Calculated properties

[r²SCAN] 2H-SnS2 (P-3m1), sheet, 3 layers: electron affinity (EA) = 5.20 eV; vs measured: SnS2 (P-3m1): electron affinity 4.16 eV (single crystal, 300 K, slight surface contamination, possible band bending, XPS and IPES)
[r²SCAN] hexagonal Ta2AsP (P-6m2), (11-20)-oriented surface, thickness t = 5.0 Å: work function = 4.49 eV
[r²SCAN] tetragonal GeSiO4 (P-421m), (001)-oriented surface, thickness t = 11.2 Å: E_vac − E_VBM = 6.78 eV
[RPBE] FeB-type hafnium monosilicide, (100)-oriented surface, thickness t = 10.3 Å: work function = 2.21 eV
[PBEsol] trigonal Pd5NiTe6 (P-3m1): average DOS within approximately ±0.4 eV of the Fermi level = 0.579 states/eV per atom
[PBE+D3(BJ)] orthorhombic W2MoVS8 (Pmm2): cell length a = 3.150 Å, b = 11.88 Å, length of lattice vector c = 5.462 Å
[PBE] orthorhombic HfZrTiN3 (Imm2), (010)-oriented surface, thickness t = 4.4 Å: average DOS within approximately ±0.2 eV of the Fermi level = 0.465 states/eV per atom
[r²SCAN] tetragonal Si2SnGe (P-4m2): volume = 24.3 Å³/atom
[PBE] Be2YNbSi2 (P-3m1): second-order elastic constant C33 = 202.3 GPa, second-order elastic constant C44 = 118.9 GPa
[MACE-MPA-0 (machine-learned potential)] hexagonal KCaCO3F (P-6m2), (11-20)-oriented surface, thickness t = 10.3 Å: surface formation energy = 0.44 J/m2
[HSE06@PBE] monoclinic GeSi3O8 (C2/m), nitrogen replacing oxygen (site 2 of 3), 4.17% N doping (remark: doubtful): calculated widest band gap in the vicinity of the Fermi level = 3.141 eV
[PET-OMat-S (machine-learned potential)] monoclinic Nb2Mo3 (C2/m), (110)-oriented surface, thickness t = 12.7 Å: surface formation energy = 2.73 J/m2
[LDA] Zn2AsBr (R3m), (11-20) surface, 6.1 Å film: electron affinity (EA) = 4.20 eV
[PBEsol] fluorite-type AuGa2: cell length a = 6.085 Å, volumetric mass density = 9.915 g cm⁻³, average nearest-neighbor distance = 2.635 Å, shortest interatomic distance = 2.635 Å; vs measured: a = 6.06 Å (C1 (fluorite or antifluorite type))
[PBEsol] tetragonal Co2FeAl (P4/mmm): average DOS within approximately ±0.4 eV of the Fermi level = 0.456 states/eV per atom, spin polarization around the Fermi energy = -10.01 %, largest single-site spin moment (m_max) = 2.833 μ_B; vs measured: CoFe0.5Al0.5 (Pm-3m): ordered moment 2.68 μB (film, 10 nm, for Fe, 300 K, XMCD sum rules)
[r²SCAN] monoclinic Zr2SiGe3 (Cm): average DOS within approximately ±0.4 eV of the Fermi level = 0.242 states/eV per atom